Calculations on ZnZr2 in I4/mmm with r²SCAN yield a volume of 20.4 Å³ per atom.
Calculations on Be2Ru3Th in P6/mmm with PBEsol yield a volume of 14.5 Å³ per atom.
With r²SCAN, we obtain for Mn2LuKTe4 in Cm a volume of 31.9 Å³ per atom.
With r²SCAN, we obtain for PbCrO4 in P21/c a volume of 14.7 Å³ per atom. As measured, PbCrO4 (P21/c) has a volume of 14.62 Å³/atom (diffraction).